DFT results

DFT (PBEsol) predicts that LiIrIn2 (space group Fm-3m) has a V/N of 16.7 Å³ per atom. When it is measured, the volume is 16.88 Å³/atom (diffraction).
DFT (PBE) gives TaNbCN (space group P4/mmm) (+1.2% biaxial strain in the (001) plane) a V/N of 11.2 Å³ per atom.
DFT (PBE) predicts that wurtzite ZnO has a V/N of 12.4 Å³ per atom. Experiment gives it a volume of 11.90 Å³/atom (293 K, diffraction).
DFT-LDA gives Nb5Mo3 (space group R32) a V/N of 16.9 Å³ per atom.
DFT (PBEsol) gives Zn2BiNbN4 (space group Pm) (-1.5% biaxial strain in the (010) plane) a V/N of 12.8 Å³ per atom.
PET-OMAD-S (machine-learned potential) gives SnSi3 (space group P3m1) (+1.6% biaxial strain in the (0001) plane) a V/N of 23.8 Å³ per atom.
PET-OMAD-S (machine-learned potential) predicts that ZrMo5N6 (space group C2/m) has a V/N of 10.1 Å³ per atom.
PET-OMat-S (machine-learned potential) predicts that NbMnSi (space group P-62m) has a V/N of 14.0 Å³ per atom. Measurements on it find a volume of 14.07 Å³/atom (diffraction).
PET-OMat-S (machine-learned potential) predicts that Ir2TlPb2 (space group P-3m1) has a V/N of 22.6 Å³ per atom.
SevenNet-0 (machine-learned potential) predicts that Co3In2Bi2 (space group C2/m) has a V/N of 19.2 Å³ per atom.
SevenNet-0 (machine-learned potential) predicts that Sc3InN4 (space group C2/m) (C2/m order with 42% unlike pairs) has a V/N of 11.8 Å³ per atom.
MACE-MPA-0 (machine-learned potential) predicts that Ca4PSbO (space group Cmcm) (Amm2 order with 78% unlike pairs) has a V/N of 24.3 Å³ per atom.